Calculated properties

With r²SCAN, we obtain for L21 Co₂MnGa a volume of 11.4 A^3/atom.
With r²SCAN, we obtain for the CoBe (110) surface (#221) an E_surf of 2.66 J m-2.
With r2SCAN+U, we obtain for KNiAsO₄ (#148) a shear modulus G of 31 GPa and an E-modulus of 82 GPa.
Calculations on In₄S₃ (#58) (temperature: 300, bands: hse06, carriers: holes, doping: 19) with AMSET without the carriers' screening of phonons (r2SCAN's bands fitted to HSE06's, with spin-orbit coupling) yield a p-type carrier mobility at 300 K computed with AMSET of 67 cm²/(V s), a hole mobility μ_h at 300 K along the second-highest-mobility axis (AMSET) of 51 cm²/(V s), a relative contribution of polar optical phonons to hole scattering in the pure crystal at 300 K of 96 %, a Fröhlich scattering rate for holes in the pristine material at 300 K of 73.7 per ps, a hole mobility at p = 10¹⁹ cm⁻³ and 300 K (AMSET) of 52 cm²/(V s) and an AMSET electrical conductivity at 300 K for a hole concentration of 10¹⁹ cm⁻³ of 83 S/cm.
Calculations on MgSn2O3 (Pnma) with AMSET without the carriers' screening of phonons (r2SCAN's bands fitted to HSE06's, with spin-orbit coupling) yield a p-type carrier mobility at 600 K computed with AMSET of 12 cm²/(V s), a peak thermoelectric power factor (PF) for holes calculated with AMSET at 600 K of 4.0 μW/(cm K²), a S (AMSET, p = 10¹⁹ cm⁻³, T = 600 K) of 347 μV K⁻¹, a maximum p-type thermoelectric figure of merit at 600 K (assumed κ_L) of 0.21, a hole mobility μ_h at 600 K along the second-highest-mobility axis (AMSET) of 9 cm²/(V s) and a Fröhlich scattering rate for holes in the pristine material at 600 K of 226.1 per ps.
With r²SCAN, we obtain for wurtz-stannite Ag₂CdGeS₄ (carriers: holes, per-atom: 0.1) a SC transition temperature (r2SCAN, hole-doped, 0.1 h⁺/atom) of 0.3 K, an anisotropic T_c at a doping of 0.1 holes per atom (r2SCAN) of 0.4 K, a r2SCAN electron-phonon coupling constant λ at a doping of 0.1 holes per atom of 0.40 and a r2SCAN logarithmically averaged phonon energy ħω_log at a doping of 0.1 holes per atom of 8.8 meV.
With r²SCAN, we obtain for Sc4GeN3 (P63/mmc) a ρ of 4.59 g/cm3, an energy above the convex hull of competing phases of 31 meV atom⁻¹, a cohesive energy of 6.11 eV atom⁻¹ and a DOS at E_F of 0.14 per eV per atom.
With r2SCAN+rVV10, we obtain for Ni₃CuBe₂ (#123) a ΔH_f of -0.29 eV atom⁻¹.
Calculations on MgAl₂Te₄ (#82) with DD-RSH-CAM with spin-orbit coupling yield a theoretical E_g^dir − E_g (DD-RSH-CAM) of 0.04 eV.
With GGA-PBEsol, we obtain for Co₁₃Pt₃ (#187) a ρ of 12.30 g/cm3, an energy above the convex hull of competing phases of 32 meV atom⁻¹ and a DOS at E_F of 0.96 per eV per atom.
With r2SCAN+rVV10, we obtain for the double perovskite La₂MgTiO₆ (112) surface (remark: perhaps lowered by a distortion) an E_surf of 1.43 J m-2.
Calculations on Ti3PdC2 (P63/mmc) (element: Pd, at: M) with r2SCAN, harmonic yield a square root of the one-axis MSD of palladium atoms at 0 K calculated with the r²SCAN functional of 0.0408 Å and a square root of the one-axis MSD of palladium atoms at 298 K calculated with the r²SCAN functional of 0.091 Å.
Calculations on the zinc-blende CdTe (331) surface with r²SCAN (remark: may be polar) yield an E_surf of 0.38 J m-2.
With r2SCAN+U, we obtain for Fe₉Ga₂O₁₂ (#2) a ρ of 5.85 g/cm3 and an energy above the convex hull of competing phases of 53 meV atom⁻¹.
With r²SCAN, we obtain for Ga₃BO₆ (#62) a theoretical bandgap energy of 3.69 eV.
Calculations on AlSiCN (#31) with an optimally tuned hybrid (PBE-based) yield a theoretical optimally tuned hybrid-functional separation between the lowest direct gap and the fundamental gap of 0.77 eV, a tuned SR EXX fraction of 26.8 % and a Wannier spread Ω of the orbital used for tuning of 1.81 Å².
Calculations on irarsite (IrAsS) (P213) with HSE yield a hole Fermi surface complexity factor (HSE06) of 7.0, a HSE06 hole effective mass along the lightest direction of 0.48 m_0, a largest eigenvalue of the HSE06 hole effective mass tensor of 0.48 m_0, a minimum same-k energy spacing between the topmost valence band and the next near the valence band maximum in HSE06 of 0.06 eV, an assured N_v*K* for holes (HSE06) of 7.0 and an assured HSE06 hole DOS effective mass of 1.77 m_0.
Calculations on Ba₃Ca₂Si₂N₆ (#15) with r²SCAN yield a κ_L along a at 300 K (BTE, r2SCAN) of 2.87 W/m-K, a κ_ph(300 K) parallel to b from the Peierls–Boltzmann equation at the r²SCAN level of 2.49 W/m-K, a lattice thermal conductivity κ_L in the c direction at 300 K from the phonon BTE with the r2SCAN functional of 2.47 W/m-K, a r2SCAN BTE mean free path Λ_50 at 50% thermal conductivity accumulation at 300 K of 30.0 nm, a direction-averaged phonon thermal conductivity of the isotopically pure crystal at 300 K from the Boltzmann transport equation with r2SCAN of 2.61 W/m-K and a τ_4ph⁻¹/τ_tot⁻¹ for heat-carrying modes (r2SCAN-BTE, T = 300 K) of 7.0 %.
Calculations on the Na₄SiO₄ (312̄) surface (#2) with r²SCAN yield an E_surf of 0.66 J m-2.
With optB86b-vdW, we obtain for Zr₂Si (#140) a volume of 19.2 A^3/atom. As measured, Zr2Si (I4/mcm) has a volume of 19.39 Å³/atom (diffraction).
Calculations on the CaFeF₅ (011) surface (#14) with r²SCAN yield an E_surf of 0.51 J m-2.
Calculations on NbSn (#194) with r²SCAN yield a B_0 of 112 GPa.
Calculations on Ba₃AlP₃ (#64) with Boltzmann equation in r2SCAN yield a r2SCAN BTE coherent share of κ_lat at 300 K of 12.64 %, a ratio of κ_L in the most conductive direction to that in the least conductive at 300 K (Boltzmann transport, r²SCAN) of 1.19, a lowest directional κ_L at 300 K (r2SCAN, phonon BTE) of 1.30 W/m-K, a ⟨Γ/ω⟩ (phonon BTE, r2SCAN, 300 K) of 2.75 % and an average κ_L at 300 K (BTE, r2SCAN) of 1.43 W/m-K.
Calculations on orthorhombic GeS (Pnma) (scheme: MBD-FI, parts: layers) with HSE06 without dispersion (on r2SCAN+D4's structures) yield an exfoliation energy (HSE06, no vdW correction) of 7.6 meV Å⁻².